r2SCAN+rVV10 run on V3MoO6 (R3), (11-20) surface finished: surface formation energy = 1.86 J/m²
r²SCAN run on cubic Er2Pt2O7 (Fd-3m) finished: mass density = 10.72 g/cc, signed distance to the hull of all other phases (positive above) = -143 meV per atom
r2SCAN+rVV10 run on rhombohedral Hg3In4S (R-3m) finished: magnetic moment per atom = 0.00 μB per atom
HSE06 run on hexagonal BaGa2O4 (P63) finished: clamped-ion dielectric permittivity ε(∞) = 3.08, lowest zone-centre optical mode frequency = 51 cm-1, highest phonon frequency at Γ with the non-analytical term correction = 810 cm-1, average frequency ω_avg of the polar lattice vibrations = 105 cm-1
r2SCAN+rVV10 run on orthorhombic CaIrSn2 (112) surface (Cmcm) finished: work function φ = 3.99 eV
r2SCAN, Reuss's bound at 300 K run on La2Cu2Al (C2/c) finished: bulk modulus (Reuss bound) at 300 K calculated with r²SCAN = 59.6 GPa
r²SCAN run on monoclinic Ba3Ag3Zn (113) surface (C2/m) finished: surface formation energy = 0.47 J/m²
r²SCAN run on Ti2MoGe2 (P4/mbm) finished: formation enthalpy = -0.59 eV atom⁻¹
PBEsol, with the gap widened to HSE06's run on Be2Sn2As3P (C2) finished: electronic dielectric constant with a scissor shift to the HSE06 band gap = 10.9, static dielectric constant with the band gap corrected to the HSE06 value = 12.8
HSE06 run on Ag2SiO3 (P212121) finished: V/N = 13.7 Å³/atom; vs measured: volume 13.35 Å³/atom (diffraction)
QSGW run on gahnite (ZnAl2O4) finished: theoretical energy gap = 8.65 eV
r²SCAN run on orthorhombic ScNiSi (201) surface (Pnma), no spin finished: work function φ = 3.76 eV
Boltzmann equation in r2SCAN+U run on Ag2CuFeO4 (P2/m) (remark: without scattering by spins) finished: lattice thermal conductivity anisotropy κ_max/κ_min at 300 K (r2SCAN+U, BTE) = 1.78, lattice thermal conductivity along the least conductive direction at 300 K (BTE, r2SCAN+U) = 17.19 W/(m·K), average lattice thermal conductivity at 300 K from the Boltzmann transport equation with r2SCAN+U = 21.67 W/(m·K), average lattice thermal conductivity at 300 K for a grain size of 20 nm (r2SCAN+U) = 7.27 W/(m·K)
HSE06 run on cubic Zn3BeTe4 (P-43m) finished: hole Fermi surface complexity factor (HSE06) = 2.0, smallest principal hole effective mass (HSE06) = 0.48 m₀, HSE06 hole effective mass along the heaviest direction = 0.48 m₀, smallest HSE06 direct gap between the top two valence bands near the band edge = 0.00 eV, assured hole Fermi surface complexity factor (HSE06) = 2.0, assured hole density-of-states effective mass (HSE06) = 0.77 m₀
r²SCAN run on monoclinic Zr4N5 (001) surface (C2/m) finished: surface formation energy = 1.42 J/m²
r²SCAN run on rhombohedral Ba2Hf7O16 (R-3) finished: percentage of the positive CTE contribution offset by negative-Grüneisen modes at 300 K (r2SCAN) = 0.00 %, fully quasi-harmonic mean linear thermal expansivity at T = 300 K computed with r2SCAN = 7.5 ppm/K, r2SCAN linear thermal expansion coefficient (LTEC) along the direction of maximum expansion at 300 K = 7.7 ppm/K, minimum principal CTE α_min at 300 K (r2SCAN) = 6.4 ppm/K, lowest axial thermal expansivity at 300 K from DFT with the r2SCAN functional = 6.4 ppm/K